tungsten palladium silicide (WPdSi) [I4mm]; PET-OMat-S (machine-learned potential); frequency of the lowest Γ-point optical mode (negative values denote imaginary frequencies): 95.95 1/cm
delta-WN [P-6m2]; r2SCAN; frequency of the lowest Γ-point optical mode (negative values denote imaginary frequencies): 476.9 1/cm
AgCuB2C2 [P-3m1]; PET-OMat-S (machine-learned potential) (remark: doubtful: it relaxed to a cell whose proportions differ from the given one's by over 8%); frequency of the lowest Γ-point optical mode (negative values denote imaginary frequencies): -125.7 1/cm
anti-CdCl2-type Cs2O, -0.75% biaxial strain in the (0001) plane; PBEsol; frequency of the lowest Γ-point optical mode (negative values denote imaginary frequencies): 51.15 1/cm
Mo2Se3Te [P3m1], +1.5% uniaxial strain along [0001]; PBE+D3(BJ); frequency of the lowest Γ-point optical mode (negative values denote imaginary frequencies): 28.13 1/cm
CaLa2S4 [I-42d], +2% biaxial strain in the (001) plane; r2SCAN; frequency of the lowest Γ-point optical mode (negative values denote imaginary frequencies): 68.61 1/cm
yttrium scandium gallium nitride (Y2ScGaN4) [P2/m], on the lattice of Y2ScInN4; PBEsol; frequency of the lowest Γ-point optical mode (negative values denote imaginary frequencies): -83.23 1/cm
NbSiC2 [P63mc]; r2SCAN; frequency of the lowest Γ-point optical mode (negative values denote imaginary frequencies): 90.90 1/cm
Co2PBr [P-6m2], -1.5% biaxial strain in the (0001) plane; PBEsol; frequency of the lowest Γ-point optical mode (negative values denote imaginary frequencies): 53.32 1/cm
lithium vanadium selenide (LiVSe2) [R-3m]; PET-OMat-S (machine-learned potential); frequency of the lowest Γ-point optical mode (negative values denote imaginary frequencies): 140.3 1/cm
intermetallic CoCu3 [Pm-3m]; PBEsol; frequency of the lowest Γ-point optical mode (negative values denote imaginary frequencies): 180.2 1/cm
La2Si2O7 [P2_1/m], +0.5% biaxial strain in the (001) plane; r2SCAN; frequency of the lowest Γ-point optical mode (negative values denote imaginary frequencies): 56.97 1/cm; direction-averaged optical dielectric constant: 3.139; mean long-wavelength refractive index: 1.772; vs measured: unstrained La2Si2O7 (phase not stated): refractive index = 1.762 (at 589 nm, greatest principal value)
InScO3 [P63/mmc], on the lattice of InGaO3; PET-OMat-S (machine-learned potential); frequency of the lowest Γ-point optical mode (negative values denote imaginary frequencies): 69.22 1/cm
intermetallic TiAu2 [I4/mmm]; PBE; frequency of the lowest Γ-point optical mode (negative values denote imaginary frequencies): 122.7 1/cm
rock-salt TiC [Fm-3m], +2% uniaxial strain along [001], other dimensions held; PBEsol; frequency of the lowest Γ-point optical mode (negative values denote imaginary frequencies): 490.1 1/cm
intermetallic AgCu4NiSn2 [Amm2]; MACE-MPA-0 (machine-learned potential); frequency of the lowest Γ-point optical mode (negative values denote imaginary frequencies): 61.35 1/cm
Zn2SeTe [P3m1]; LDA; frequency of the lowest Γ-point optical mode (negative values denote imaginary frequencies): 43.73 1/cm
intermetallic TaNbBi2 [Imm2]; r2SCAN; frequency of the lowest Γ-point optical mode (negative values denote imaginary frequencies): 79.01 1/cm
CaF2 [Fm-3m], +6.75% shear strain between [001] and [110]; revPBE; frequency of the lowest Γ-point optical mode (negative values denote imaginary frequencies): 173.1 1/cm; direction-averaged optical dielectric constant: 2.221; mean long-wavelength refractive index: 1.490; vs measured: unstrained CaF2 (fluorite, Fm-3m): electronic permittivity = 2.05 (300 K, FT-IR reflectivity and transmittance with Lorentz fit), refractive index = 1.43 (at 1000 nm)
indium aluminum arsenide (In2AlAs3) [P3m1]; PBEsol; frequency of the lowest Γ-point optical mode (negative values denote imaginary frequencies): 38.60 1/cm
Mo2Co [I4/mcm]; EAM (force field); frequency of the lowest Γ-point optical mode (negative values denote imaginary frequencies): 148.5 1/cm
zinc-blende SiC, +1% biaxial strain in the (111) plane; GFN1-xTB (tight binding); frequency of the lowest Γ-point optical mode (negative values denote imaginary frequencies): 664.5 1/cm
Ga2PBr [P4/mmm]; SevenNet-0 (machine-learned potential); frequency of the lowest Γ-point optical mode (negative values denote imaginary frequencies): -210.8 1/cm
iridium cadmium aluminum boride (Ir4CdAlB4) [C2/m]; PET-MAD-S 1.6 (machine-learned potential); frequency of the lowest Γ-point optical mode (negative values denote imaginary frequencies): 88.23 1/cm